Simulation summary

In₂GaAlSb₃As in P1, #1, +2% biaxial strain in the (001) plane
functional: PET-MAD-S 1.6 (machine-learned potential)
volume: 30.7 Å³/atom

MnF3 in R-3c, on the lattice of CoF3
functional: DFT (r2SCAN)
mean distance to the nearest neighbour: 1.904 Å
mean distance from the Mn site to its 6 nearest neighbours: 1.904 Å

BeZnSe₂ in P3m1, #156, -4.5% uniaxial strain along [0001]
functional: PET-MAD-S 1.6 (machine-learned potential)
volume: 19.5 Å³/atom

Mg₂Cd₃Te₅ in I-4m2, #119, +1.6% uniaxial strain along [100]
functional: PET-OMat-S (machine-learned potential)
energy relative to the unstrained cell: 1.063 meV/atom
uniaxial stress, positive in tension: 0.593 GPa

HfZr₃Au₂ in P4mm, #99
functional: hybrid DFT (HSE06)
energy of formation: -0.45 eV/atom

MgZn2O3 in I4/mmm, +0.8% biaxial strain in the (001) plane
functional: hybrid DFT (HSE06)
theoretical smallest direct gap: 4.351 eV
experiment: MgZn2O3 (alloy, P63mc): band gap = 3.99 eV (film, optical transmission)

Li₂In₂STe₃ in C2, #5
functional: DFT (PBEsol)
volume: 29.5 Å³/atom

Ta₃Pd₂ in I4/mmm, #139, +2% biaxial strain in the (001) plane
functional: DFT (PBEsol)
volume: 16.7 Å³/atom

BaAg2Zn in R-3m
functional: MACE-MPA-0 (machine-learned potential)
shear modulus (Hill average): 14.48 GPa
Young's modulus (Hill average): 37.59 GPa
elastic constant C11: 65.86 GPa
elastic constant C12: 29.78 GPa
elastic constant C13: 14.55 GPa
elastic constant C33: 41.97 GPa

Y₂Se₂Te in Immm, #71
functional: DFT (r2SCAN)
remark: without LO-TO splitting
top optical phonon: 198 cm-1

AlGaTa₂O₈ in Cm, #8
functional: HSE06+BSE
binding energy of the lowest direct exciton: 1.350 eV
energy of the lowest bright exciton: 4.973 eV
refractive index at 589 nm with excitons: 1.981

inverse Heusler Mn₂RuSn
functional: DFT (PBEsol)
remark: doubtful
density of states within about 0.2 eV of the Fermi level: 0.558 states/eV per atom
mean Fermi velocity: 1.883 10⁵ m/s
spin polarisation near the Fermi level: 84.17 %
largest spin moment on one atom: 3.177 μB

CaLa₂Mg in P4/mmm, #123
functional: WC
density of states within about 0.2 eV of the Fermi level: 1.025 states/eV per atom
mean Fermi velocity: 2.679 10⁵ m/s

FeB2O4 in C2/c
functional: PBEsol+DMFT
remark: not the ground state
largest lasting moment of a d shell in the paramagnet: 3.876 μB
largest instantaneous moment of a d shell: 3.892 μB

W₂Re₂S₇Se in P3m1, #156
functional: rVV10
bulk modulus: 49 GPa

MgLuPt₂Al₂ in P-3m1, #164, on the lattice of MgLaPt2Al2
functional: hybrid DFT (HSE06)
theoretical band gap: 0.00 eV

LaInAlGe2 in P3m1
functional: DFT (r2SCAN)
volume: 24.4 Å³/atom

TaPd₂Ga in P4/mmm, #123
functional: DFT (PBEsol)
density of states within about 0.2 eV of the Fermi level: 0.627 states/eV per atom
mean Fermi velocity: 5.037 10⁵ m/s
shear modulus (Hill average): 65.81 GPa
Young's modulus (Hill average): 177.8 GPa
elastic constant C11: 271.0 GPa
elastic constant C12: 148.8 GPa

Ag₂HgGeS₃Te in Cm, #8
functional: SevenNet-0 (machine-learned potential)
bulk modulus: 40 GPa

BaIn₂TeSe₃ in C2, #5, -1% biaxial strain in the (100) plane
functional: hybrid DFT (HSE06)
theoretical band gap: 2.48 eV

Bi₄Se₃ in R-3m, #166
functional: rVV10
lowest optical phonon at the zone centre (negative if imaginary): 15.61 cm⁻¹

Sb₂AsP₉ in P1, #1
functional: rev-vdW-DF2
density of states within about 0.4 eV of the Fermi level: 0.202 states/eV per atom

CrFe2GaC in P4/mmm
functional: hybrid DFT (HSE06)
remark: doubtful
volume: 12.5 Å³/atom

MoNi3 in Pm-3n
functional: DFT (PBEsol)
lowest optical phonon at the zone centre (negative if imaginary): 106.8 cm⁻¹